crystal; symmetry; method; volume [Å3/atom]; experimental value
Zn2NiPd3; P4/mmm; PBEsol; 13.3; -
HgNaSbS4; I-4; r2SCAN; 29.5; -
WRh3; P63/mmc; PET-OMat-S (machine-learned potential); 14.3; volume = 14.00 Å³/atom (diffraction)
Al2Ga3As4Sb; R3m; r2SCAN; 24.1; -